| Formula | Space group | measured | Method | Enthalpy of formation [eV/atom] |
|---|---|---|---|---|
| BaRu2P2 | I4/mmm, No. 139 | - | DFT-r2SCAN | -1.08 |
| Li2La2Ge3 | Cmcm, No. 63 | - | DFT-r2SCAN | -0.81 |
| Li2AgLuCl6 | P-31c | - | DFT-r2SCAN | -1.97 |
| NiPdTe | P4/nmm | - | r2SCAN+rVV10 | -0.18 |
| ZrVF6 | Fm-3m, No. 225 | - | r2SCAN+rVV10 | -3.67 |
| LiTlMgTe2 | I-4m2, No. 119 | - | HSEsol | -0.81 |
| vacancy-ordered double perovskite Cs2SnI6 | - | - | DFT-r2SCAN | -1.08 |
| Li2ZrN2 | P-3m1, No. 164 | - | r2SCANh | -1.33 |
| BaSrWO5 | P21/m | - | DFT-r2SCAN | -2.88 |
| NaCuS | Pnma, No. 62 | - | DFT-HSE06 | -0.81 |
| KRh2S2 | I4/mmm, No. 139 | - | DFT-PBE | -0.50 |
| Sr2Bi | I4/mmm | - | r2SCAN+rVV10 | -0.95 |
| LaSb2 | P4/nmm | LaSb2 (Cmce): formation enthalpy = -276 kJ/mol (300 K, direct-reaction isoperibol calorimetry) | DFT-r2SCAN | -0.89 |
| Mn3Fe2SiO8 | Imm2, No. 44 | - | r2SCAN+U | -2.05 |
| Tb2Pt2Sn | P4/mbm | - | DFT-PBE | -1.12 |
| Rb2Na3TlO4 | Ibam | - | DFT-r2SCAN | -1.22 |
| LuCoZnGa4 | Cmmm, No. 65 | - | DFT-r2SCAN | -0.40 |
| LiGdCl4 | I41/a, No. 88 | - | DFT-r2SCAN | -2.42 |
| RbMoI6 | P21/m, No. 11 | - | r2SCAN+rVV10 | -0.59 |
| Cs2ThCl6 | Fm-3m | Cs2ThCl6 (P-3m1): formation enthalpy = -508.7 kcal/mol, or -2.451 eV/atom (298 K, solution calorimetry) | DFT-PBE | -2.22 |
| RbZnIn2P3 | P42/mmc, No. 131 | - | DFT-r2SCAN | -0.42 |
| CsCu3Se2 | P-3m1 | - | r2SCAN+rVV10 | -0.48 |
| Cs2HgCrS4 | I-4, No. 82 | - | DFT-PBE | -0.74 |
| BaMgZnBi2 | P3m1, No. 156 | - | DFT-r2SCAN | -0.62 |